Calculated properties

Q: What does GGA-PBEsol give for a (11-20) slab of PdAuCuSn2 (P3m1, no. 156) (8.8 Å slab)?
A: The electron work function is 4.54 eV.

Q: What does GGA-PBEsol give for a (110) slab of half-Heusler MgPdSb (19.9 Å slab)?
A: The surface energy is 1.00 J m-2.

Task: estimate the GGA-PBEsol result for a (010) slab of W4Ni3 (Cm, no. 8) (6.6 Å slab) (remark: doubtful: the cell's symmetry or starting geometry may have kept it from a lower structure).
Answer: density of states within about 0.2 eV of the Fermi energy 1.171 states/eV per atom

Q: What does r²SCAN give for alpha-Li2IrO3 (C2/m)?
A: The cell length a is 5.273 Å, the lattice parameter b is 8.406 Å and the unit cell dimension c is 5.161 Å.
As measured, it has a = 5.17, b = 8.937, c = 5.123 Å (powder XRD, on the paper's own axes).

Task: estimate the r²SCAN result for a neutral missing Pd atom (v_{Pd}) in PdAu2Zn2 (R-3m, no. 166) (simulation box of 35 atoms) (remark: doubtful: the result may have an error that comes from the set-up or the analysis).
Answer: average outward displacement of the defect's nearest neighbors -0.090 Å

Q: What does r²SCAN give for a neutral missing P atom (v_{P}) (site 4 of 5) in Ga3Al5P5As3 (Cm, no. 8) (simulation box of 32 atoms) (remark: doubtful)?
A: The total spin moment per cell is 1 μ_B.

Task: estimate the GGA-PBEsol result for a (0001) film of Pt2Cu (about 13 Å thick, with Pd for the outermost Pt).
Answer: density of states within about 0.2 eV of the Fermi energy 0.968 states/eV per atom

Q: What does PBEsol+DMFT give for MgNi2In4 (R-3m, no. 166)?
A: The largest paramagnetic-state d-shell local moment at long times is 0.047 μ_B, the maximum equal-time d-shell moment is 0.932 μ_B and the mass enhancement factor is 1.116.